First-principles data

formula & space group & case & measured & theory & remark & result \\
\hline
trigonal SnGe3 & P-3m1 & under biaxial strain of +1.6% in the (0001) plane & - & PBEsol & - & lowest optical-branch frequency at the BZ center (negative for an imaginary mode) 36.34 1/cm \\
gamma′-Fe4C & - & - & - & PBE & - & unit cell dimension a 3.781 Å; D_calc 7.232 g cm⁻³; mean nearest-neighbor separation 2.047 Å; minimum first-shell coordination distance d_min of C 1.890 Å; largest C–ligand distance in the first coordination shell 1.890 Å \\
WMoS2Se2 & Pm & +3% biaxial strain in the (001) plane & - & r2SCAN+D3(BJ) & - & largest Mo–ligand distance in the first coordination shell 2.557 Å; (001) out-of-plane strain -1.157 % \\
AuAg7InSb & Pm & - & - & LDA & - & electronic density of states near the Fermi level (within about 0.2 eV) 0.297 states/eV per atom \\
rhombohedral Bi2RuScO6 & R3 & - & - & PBEsol & - & unit cell dimension a 5.686 Å; lattice constant c 13.64 Å; D_calc 8.606 g cm⁻³; mean nearest-neighbor separation 2.102 Å \\
orthorhombic GeSiO4 & C222_1 & - & - & HSE06@PBE & - & calculated electronic band gap 5.94 eV \\
orthorhombic Hf2TiNbN4 & Pmn2_1 & +2% (001) biaxial strain, out-of-plane dimension fixed & - & PBE & - & electronic density of states near the Fermi level (within about 0.4 eV) 0.384 states/eV per atom; energy relative to the unstrained structure 17.22 meV atom⁻¹; mean in-plane normal stress in the tension-positive convention 12.26 GPa \\
tiemannite (mercury(II) selenide) & - & under biaxial strain of +1.5% in the (001) plane & unstrained HgSe (F-43m): band gap 0.0 eV (zero-gap material) & LDA & - & calculated electronic band gap 0.00 eV \\
orthorhombic CsMnZrF7 & Cmcm & - & - & PBE+U & - & unit cell dimension a 6.744 Å; b 11.49 Å; lattice constant c 8.489 Å \\
GeSb2SeTe3 & - & 2D form & - & HSE06 & doubtful & electron affinity 4.66 eV \\
rhombohedral InGa2Al2N5 & R3m & - & - & WC & - & calculated min. direct gap 1.066 eV \\
AgGaSn & I4mm & - & - & PBE+D3(BJ) & doubtful & average electron speed at the Fermi level 10.79 10⁵ m/s \\
tetragonal Mn2FePd9 & P4/mmm & - & - & LDA & - & total magnetic moment per atom 1.08 Bohr magnetons per atom \\
hexagonal Ru5Pt3 & P-6m2 & under biaxial strain of +1.6% in the (0001) plane & - & SCAN & - & calculated electronic band gap 0.00 eV \\
monoclinic NaAg4Br5 & C2/m & - & - & revTPSS & - & calculated electronic band gap 1.21 eV \\
AuCuO4Br2 & - & 2D form & - & r2SCAN & - & electron affinity 5.98 eV \\
GaN (gallium mononitride) & - & 2D form & - & SCAN & - & m_e* 0.24 mₑ \\
trigonal CdMnS2 & P3m1 & same cell size and shape as CdMnSe2 & - & PBE+U & - & total magnetic moment per atom 1.25 Bohr magnetons per atom \\
1T-rhodium ditelluride & P-3m1 & - & - & LDA & - & electronic density of states near the Fermi level (within about 0.2 eV) 0.522 states/eV per atom; average electron speed at the Fermi level 6.618 10⁵ m/s \\
trigonal WTiSSe3 & P3m1 & under biaxial strain of -3% in the (0001) plane & - & PBEsol & - & electronic density of states near the Fermi level (within about 0.2 eV) 0.279 states/eV per atom \\
rhombohedral Ga4NPSb2 & R3m & - & - & PET-OMat-S (machine-learned potential) & - & C44 25.79 GPa; ν_VRH 0.405 \\
wurtzite cadmium(II) telluride & - & - & CdTe (F-43m): volume 34.01 Å³/atom (diffraction) & revPBE & - & mean atomic volume 37.6 A^3/atom \\
cubic Ba2PrSbO6 & Fm-3m & under biaxial strain of +1.6% in the (110) plane & - & PBEsol & - & spin polarization ratio near the Fermi energy 100 %; largest local magnetic moment (spin contribution) 1.805 μB; energy relative to the unstrained structure 5.095 meV atom⁻¹; mean in-plane normal stress in the tension-positive convention 3.320 GPa \\
tetragonal CsRb3F2Br2 & I4/mmm & - & - & SevenNet-0 (machine-learned potential) & - & lowest optical-branch frequency at the BZ center (negative for an imaginary mode) -78.68 1/cm \\
Pt3SeS5 & - & 2D form, biaxial strain ε_∥ = +0.75% & - & GFN1-xTB (tight binding) & - & energy relative to the unstrained structure 1.005 meV atom⁻¹; mean normal membrane stress (tension positive) 0.563 N/m \\
tetragonal MnS (manganese monosulfide) & I-4m2 & under biaxial strain of +2% in the (001) plane & unstrained MnS (F-43m): volume 21.95 Å³/atom (diffraction) & PET-OMat-S (machine-learned potential) & - & mean atomic volume 22.8 A^3/atom \\
tetragonal Fe4Pt & I4/mmm & - & - & PBEsol & - & total magnetic moment per atom 2.25 Bohr magnetons per atom \\
CdHg4Se5 & I-4m2 & - & - & rev-vdW-DF2 & - & E_f -0.23 eV atom⁻¹ \\
tetragonal Ta3SbO10 & P4mm & - & - & PBEsol & - & mean atomic volume 18.7 A^3/atom \\
tetragonal AgNi & P4/mmm & uniaxial [001] strain of +2.4% & - & r2SCAN & - & electronic density of states near the Fermi level (within about 0.2 eV) 0.991 states/eV per atom; average electron speed at the Fermi level 3.604 10⁵ m/s; spin polarization ratio near the Fermi energy -66.35 %; largest local magnetic moment (spin contribution) 0.427 μB \\
orthorhombic TiRuSi & Pnma & - & - & PBE & - & electronic density of states near the Fermi level (within about 0.4 eV) 0.606 states/eV per atom \\
trigonal InY2AlN4 & P3m1 & - & - & PBEsol & - & mean atomic volume 15.4 A^3/atom \\